First-principles data

NpBr3 (#176) ((0001) in-plane biaxial strain of +1.6%) was studied in HSE03, where its atomic volume equals 30.9 A^3/atom. Experiment gives unstrained NpBr3 (P63/m) a volume of 29.73 Å³/atom (diffraction). Within GGA-PBEsol, ordered Cd0.5Hg0.5Te (#123) is found to have an atomic volume of 27.1 A^3/atom. Al6NiRh3 (#38) (at 12 gigapascals) was studied in r²SCAN, where its atomic volume equals 12.7 A^3/atom. SnCdPb4S6 (#10) was studied in GGA-PBEsol, where its atomic volume equals 24.3 A^3/atom.